Crystal; Symmetry; System; Functional; Remark; Result; lab value
Y3NO3; R-3m; neutral Y vacancy (next to 2 N and 4 O), 28-atom cell; HSE06; doubtful: the moment doesn't fit the electron count, so bands are partly filled on this k-mesh; "theoretical largest energy gap near the Fermi level 1.479 eV; theoretical electronic gap between occupied and empty levels 0.000 eV; total magnetization of the cell 2 μ_B; largest single-site spin moment (m_max) 0.744 μ_B"; -
Sb6SeTe8; C2/m; -; PET-OMat-S+D3(BJ) (machine-learned potential); -; minimum optical phonon frequency ω_min at the Γ point (imaginary modes negative) 38.02 cm^-1; -
Ga2In5P5As2; #44; Sb atom occupying an As lattice site (next to 4 In), 1-in-4 replacement; r2SCAN; -; "lattice parameter along the a axis 4.136 angstrom; length of lattice vector b 4.142 angstrom; cell length c 41.27 angstrom; average nearest-neighbor distance at the 4-coordinate dopant site 2.742 angstrom; change in cell volume per atom 1.640 %"; -
GdRbO2; #166; (11-20) surface plane, 3.5 Å thick film; LDA; -; largest single-site spin moment (m_max) 6.812 μ_B; -
PtHfSr2O6; #12; neutral Sr vacancy, 30-site supercell; DD-RSH-CAM; doubtful; total magnetization of the cell 2 μ_B; -
Mg4Ca3Ge4; #12; Sb atom occupying a Ge lattice site (6-fold site), 1-in-12 replacement; r2SCAN; -; substitution energy E_sub -0.13 eV; -
K3H2F; Immm; -; PET-MAD-S 1.6 (machine-learned potential); -; volume per atom 20.8 Å3/atom; -
zinc-blende BAs; -; (110) surface plane, 16.9 Å thick film; r2SCAN; -; CBM depth below vacuum 4.72 eV; -
Ga6S6Te2Se; #12; -; r²SCAN+D3(BJ); doubtful: it includes the strain energy of another functional's geometry; heat of formation -0.56 eV per atom; -
Zn5Hg3Te8; #8; neutral Hg vacancy (site 2 of 2), 32-atom cell, chemical potentials of the pure elements; r2SCAN; -; E_f 1.62 eV; -
AlMn5; #65; -; TM; doubtful: it includes the strain energy of another functional's geometry; heat of formation -0.09 eV per atom; -
Pb2AsI; #160; neutral H at an interstitial site, 28-site supercell; PBEsol; -; DOS within ~0.4 eV of EF 0.175 states/eV per atom; -
orthorhombic InAgSe2; -; -; r2SCAN; -; volume per atom 28.1 Å3/atom; InAgSe2 (I-42d): volume 27.00 Å³/atom (diffraction)
CuIrS2; P2/m; (100) surface, 17.7 Å film; MACE-MPA-0 (machine-learned potential); -; surface formation energy 0.90 J/m2; -
Cd5S3Se2; #71; neutral S vacancy (site 2 of 2), 30-site supercell; r2SCAN; -; "mean radial shift ⟨Δr⟩ of the defect's first neighbours (negative if inward) 0.162 angstrom; largest host-atom relaxation distance 0.180 angstrom"; -
Zr4ScSe8; #166; neutral Zr vacancy (site 1 of 2), 26-site supercell; HSEsol; -; DOS within ~0.4 eV of EF 0.171 states/eV per atom; -
CrBr2; #136; (001) surface plane, 3.7 Å thick film; r2SCAN; -; CBM depth below vacuum 5.00 eV; -
AgDyTe2; #113; -; PBEsol+SOC; -; magnetic moment 1.19 μ_B/atom; -
hP12-WB2; -; -; PBEsol; -; DOS within ~0.4 eV of EF 0.269 states/eV per atom; -
In2Sb2Se3Te3; #1; nanosheet, 1L nanosheet; HSE06+D3(BJ); doubtful; work function φ 5.56 eV; -
InAu2Mg3; #123; (101) surface plane, 9.4 Å thick film; PBEsol; doubtful; DOS within ~0.2 eV of EF 0.353 states/eV per atom; -
Mg3RhCu2In3; P-62m; -; MACE-MPA-0 (machine-learned potential); -; heat of formation -0.18 eV per atom; -
Zr3S; #82; (100) surface plane, 10.7 Å thick film; HSE06; -; work function φ 3.27 eV; -
MoW2Ta3; #123; -; MACE-MPA-0 (machine-learned potential); -; heat of formation -0.14 eV per atom; -
Rh5VTi6; #12; Cu atom occupying a Rh lattice site (next to 4 Rh, 8 Ti and 2 V), 1-in-15 replacement; HSE12s; -; DOS within ~0.4 eV of EF 0.503 states/eV per atom; -
Sc3Ir2Zn; P4/mmm; -; r2SCAN; doubtful; DOS within ~0.2 eV of EF 0.275 states/eV per atom; -
SnAgBaNaSe4; #82; (100) surface plane, 11.1 Å thick film; r2SCAN; -; theoretical Eg^dir 1.779 eV; -
TiNbMo; P3m1; (11-20) surface, 11.2 Å film; HSE03+SOC; -; theoretical band-gap energy 0.00 eV; -
GaCoMo4Se5S3; #8; -; PET-OMat-S (machine-learned potential); -; heat of formation -0.50 eV per atom; -
Ir2ZrCa; #123; neutral Zr-on-Ir antisite defect, 32-site supercell; r2SCAN; -; DOS within ~0.4 eV of EF 0.464 states/eV per atom; -
BiCuSF2; #63; (110) surface plane, 14.7 Å thick film; r2SCAN; -; CBM depth below vacuum 3.46 eV; -
Cd2SrGe2; #139; -; r²SCAN+SOC; -; DOS within ~0.4 eV of EF 0.329 states/eV per atom; -